Calculated properties

Within PBEsol+DMFT, Ti2MnFePt2Al2 [P-4m2] is found to have a largest lasting moment of a d shell in the paramagnet of 1.009 μB, a largest instantaneous moment of a d shell of 1.861 μB and a mass enhancement of the quasiparticles of 2.453. Within PBEsol, KCdCO₃F [P6̄m2] (at 6 GPa) is found to have a calculated smallest direct gap of 2.244 eV. In the lab, KCdCO3F (P-6m2) at ambient pressure shows an optical gap of 5.46 eV (powder, UV-vis diffuse reflectance). Ag₃Cl₅ [C2/m] was studied in PET-OMat-S (machine-learned potential) (remark: doubtful: it relaxed to a cell whose proportions differ from the given one's by over 8%; without LO-TO splitting), where its top optical phonon equals 270 cm-1. Within PET-OMAD-S (machine-learned potential), Ba₂GaO₃Br [P4/nmm] (at 9 GPa) is found to have a volume of 16.4 Å³/atom. Within r2SCAN, Sr₄CaO₅ [I4/m] is found to have a lattice constant a of 8.061 Å, a lattice constant c of 5.111 Å, a density of 4.706 g/cm³ and a mean distance to the nearest neighbour of 2.498 Å. BaPbTi₂O₆ [Amm2] was studied in r2SCAN (remark: doubtful), where its lattice constant c equals 8.321 Å. Within MACE-MPA-0 (machine-learned potential), LaRuN₂ [P3₁21] is found to have an elastic constant C44 of 36.17 GPa, a Poisson's ratio (Hill average) of 0.348, a longitudinal speed of sound in a polycrystal of 4.338 km/s, a transverse speed of sound in a polycrystal of 2.092 km/s and an elastic Debye temperature of 280.6 K. Within r2SCAN+rVV10, 3R-MoS₂ [R3m] (+3% shear strain between [1-100] and [0001]) (remark: doubtful) is found to have a mean electron mass of 0.63 m_e. Experiment gives MoS2 (P63/mmc) an electron mass of 0.85 m_e (approximate, electron-doped surface layer, density of order 1e13 cm-2, ARPES).